Computed values

elpasolite K2NaRhF6 was studied in DFT-PBE, where its mean atomic volume equals 15.4 Å3/atom. As measured, K2NaRhF6 (Fm-3m) has a volume of 14.62 Å³/atom (diffraction).
Within DFT-PBEsol, AuScO2 (R-3m) is found to have a mean atomic volume of 13.5 Å3/atom.
Within DFT-PBE, YZnTl (P6_3mc) is found to have a mean atomic volume of 23.4 Å3/atom.
Within DFT-r2SCAN, LuGaWO6 (P312) is found to have a mean atomic volume of 11.8 Å3/atom.
KCo3CrO8 (Cm) was studied in DFT-r2SCAN, where its mean atomic volume equals 9.9 Å3/atom.
Tb2Pt2Sn (P4/mbm) was studied in DFT-PBE, where its mean atomic volume equals 22.5 Å3/atom.
Within r2SCAN+U, Cu2WO4 (I4_1/a) is found to have a mean atomic volume of 23.9 Å3/atom. In the lab, Cu2WO4 (P1) shows a volume of 12.58 Å³/atom (diffraction).
BeMnCl4 (Cmcm) was studied in r2SCAN+U, where its mean atomic volume equals 21.5 Å3/atom.
Cr2VTe4 (C2/m) was studied in DFT-PBE, where its mean atomic volume equals 23.8 Å3/atom.
BaSr2O2(O2) (Immm) was studied in DFT-r2SCAN, where its mean atomic volume equals 17.6 Å3/atom.
Within DFT-r2SCAN, VCoRh (I4mm) is found to have a mean atomic volume of 12.7 Å3/atom.
Within DFT-PBE, ScWB4 (Immm) is found to have a mean atomic volume of 9.1 Å3/atom.
BeB2O4 (R-3) was studied in DFT-r2SCAN, where its mean atomic volume equals 7.1 Å3/atom.
Within DFT-PBE, MoPtSi (P-62m) is found to have a mean atomic volume of 14.8 Å3/atom.
Within r2SCAN+rVV10, chalcopyrite TlCuSe2 is found to have a mean atomic volume of 25.2 Å3/atom. Measurements on it find a volume of 24.81 Å³/atom (diffraction).
Na2IrH7 (Imm2) was studied in DFT-r2SCAN, where its mean atomic volume equals 10.5 Å3/atom.
Cs2PbO3 (Cmc2_1) was studied in DFT-PBE, where its mean atomic volume equals 23.7 Å3/atom.
BaPbF6 (R-3m) was studied in DFT-r2SCAN, where its mean atomic volume equals 15.9 Å3/atom. In experiments on it, the volume is 15.08 Å³/atom (diffraction).
Within DFT-r2SCAN, PdBi (Cmcm) is found to have a mean atomic volume of 21.5 Å3/atom. Measurements on PdBi (P63/mmc) find a volume of 22.04 Å³/atom (diffraction).
YScF6 (Fm-3m) was studied in PBE0, where its mean atomic volume equals 18.4 Å3/atom.
ScIr3B2 (P6/mmm) (no spin) was studied in DFT-r2SCAN, where its mean atomic volume equals 12.8 Å3/atom.
CrH(NH2)2 (Cmcm) was studied in r2SCAN+rVV10, where its mean atomic volume equals 9.2 Å3/atom.
NaB4CN3 (Cmcm) was studied in DFT-r2SCAN, where its mean atomic volume equals 11.6 Å3/atom.
Within DFT-r2SCAN, CoNi5 (R32) is found to have a mean atomic volume of 10.5 Å3/atom.